Simulation summary

L10 FePd, at 10 GPa; WC; magnetic moment 1.61 μB/atom [measured: FePd (alloy, Fm-3m) at ambient pressure: saturation moment per atom 1.685 μB (magnetic induction)]
monoclinic Sn3Ge2SiN8 in C2/m; PBEsol; lattice constant a 10.44 Å; lattice constant b 6.039 Å; lattice constant c 6.093 Å; density 6.754 g/cm³; mean distance to the nearest neighbour 1.986 Å; β of the conventional cell 124.8 °
K2ClBr in P4/mmm; MACE-MPA-0 (machine-learned potential); elastic constant C44 3.28 GPa; Poisson's ratio (Hill average) 0.294; longitudinal speed of sound in a polycrystal 3.159 km/s; transverse speed of sound in a polycrystal 1.706 km/s; elastic Debye temperature 181.7 K
delta-WN in P-6m2, -1.5% uniaxial strain along [11-20]; MACE-MPA-0 (machine-learned potential) (remark: without LO-TO splitting); highest zone-center phonon 584 cm-1
delafossite CuGaO2 in R-3m; r2SCAN; density 6.251 g/cm³; mean distance to the nearest neighbour 1.890 Å; lattice constant a 2.974 Å; lattice constant c 17.19 Å; mean distance from the Ga site to its 6 nearest neighbours 1.992 Å [measured: density 6.034 g/cm³ (X-ray), a = 2.97, c = 17.17 Å (3-layer polytype, powder)]
trigonal GaAl2N3 in P3m1; PET-MAD-S 1.6 (machine-learned potential); elastic constant C44 107.0 GPa
tetragonal MgF2; HSE06@PBE; theoretical band gap 9.34 eV [measured: optical gap 11.8 eV (single crystal)]
Ga6Se5S, sheet; r2SCAN (remark: doubtful); electron affinity 3.61 eV
hexagonal PbSe in P63/mmc; rev-vdW-DF2; formation energy -0.52 eV/atom [measured: PbSe (clausthalite, Fm-3m): formation enthalpy -24.6 kcal/mol]
rock-salt TaC in Fm-3m, -3% biaxial strain in the (001) plane; r2SCAN+rVV10 (remark: without LO-TO splitting); highest zone-center phonon 647 cm-1
monoclinic Co2GeSi in P21/m; PBEsol; density 7.563 g/cm³; mean distance to the nearest neighbour 2.280 Å; lattice constant a 5.314 Å; lattice constant b 3.001 Å; lattice constant c 6.019 Å; β of the conventional cell 90.17 °
HfMoN2 in P-6m2; PBE (remark: doubtful); mean Fermi velocity 2.733 10⁵ m/s